Simulation summary

PET-OMat-S (machine-learned potential) predicts that Fe2MnSi3 in Cmmm has a volume of 13.3 Å³/atom.
optPBE-vdW predicts that C5H16N2O10P2 in P-1 (at p = 0.5 GPa) has a volume of 8.7 Å³/atom. When C5H16N2O10P2 (P-1) at ambient pressure is measured, the volume is 8.76 Å³/atom (193 K, diffraction).
GGA-PBEsol predicts that B2 AgSc in Pm-3m has a volume of 19.3 Å³/atom. In the lab, it shows a volume of 19.86 Å³/atom (diffraction).
GFN1-xTB (tight binding) gives As2In3P in Imm2 a volume of 27.5 Å³/atom.
r2SCAN meta-GGA predicts that GaNiSe2 in Fdd2 has a volume of 20.9 Å³/atom.
PET-OMAD-S (machine-learned potential) predicts that Au3Pt4 in R3 has a volume of 15.8 Å³/atom.
r2SCAN meta-GGA predicts that Ca3OSi in Imma (+1% [100] uniaxial strain) has a volume of 21.0 Å³/atom. In experiments on unstrained Ca3OSi (Pnma), the volume is 20.98 Å³/atom (diffraction).
r2SCAN meta-GGA predicts that Hf2O8SiTi in P2/m has a volume of 10.8 Å³/atom.
rVV10 gives C18H16S2 in P21/c (at p = 4.5 GPa) a volume of 8.2 Å³/atom. In the lab, C18H16S2 (P21/c) at ambient pressure shows a volume of 10.58 Å³/atom (300 K, diffraction).
GGA-PBEsol gives O6RuTi2 in P312 ((0001) biaxial strain, ε = +1.5%) a volume of 10.3 Å³/atom.
GGA-PBEsol gives Hf4N4Ta in I4/m a volume of 12.3 Å³/atom.
GGA-PBEsol gives Cr2MoN2Nb in P4mm a volume of 10.6 Å³/atom.
r²SCAN+D3(BJ) gives SSe4TeW3 in Cm a volume of 21.0 Å³/atom.
GGA-PBEsol predicts that Co3FeGe in Cmcm (at p = 4 GPa) has a volume of 10.9 Å³/atom.
HSE06 hybrid DFT predicts that Ge2Rh2U in I4/mmm has a volume of 17.6 Å³/atom.
optB88-vdW gives Br6CrCs2 in Fm-3m a volume of 31.4 Å³/atom.
GGA-PBEsol predicts that B4CrV in Pmma has a volume of 7.6 Å³/atom.
HSE06 hybrid DFT gives Au2HgSiSSe3 in Cm a volume of 26.1 Å³/atom.
MACE-MPA-0 (machine-learned potential) predicts that AuFePt6 in I4/mmm has a volume of 15.6 Å³/atom.
HSE06 hybrid DFT gives Sc8AsP5S2 in Immm a volume of 18.6 Å³/atom.
DFT-LDA predicts that C12H12Br12 in P-1 has a volume of 15.6 Å³/atom.
SevenNet-l3i5 (machine-learned potential) gives AuBi4Fe in P2/m a volume of 25.9 Å³/atom.
r2SCAN meta-GGA gives Ga4H4Na3Rb in Pm (remark: doubtful) a volume of 19.8 Å³/atom.
HSE06 hybrid DFT gives CdHg2Se6Zn3 in Pmm2 a volume of 26.1 Å³/atom.
GGA-PBEsol gives Ga2Mn2Si in P-3m1 a volume of 13.8 Å³/atom.
HISS gives Pb2SiC in R3m a volume of 21.3 Å³/atom.
PET-OMat-S (machine-learned potential) predicts that C3Pb7Si4 in R3m has a volume of 24.9 Å³/atom.
MACE-MPA-0 (machine-learned potential) gives TaW5Ti in Fmm2 a volume of 16.4 Å³/atom.
SevenNet-l3i5 (machine-learned potential) gives Cd2K2PbTe4 in C2/m a volume of 37.2 Å³/atom.
GGA-PBEsol predicts that CaCoRuGe2 in F222 (I-4m2 order) has a volume of 16.8 Å³/atom.
HSE06 hybrid DFT predicts that tetragonal SrZrO3 in I4/mcm (at 12 GPa) has a volume of 13.0 Å³/atom. In experiments on SrZrO3 (Pnma) at ambient pressure, the volume is 13.79 Å³/atom (diffraction).
MACE-MPA-0 (machine-learned potential) gives Mo2Ru3 in P3m1 (at p = 8 GPa) a volume of 14.3 Å³/atom.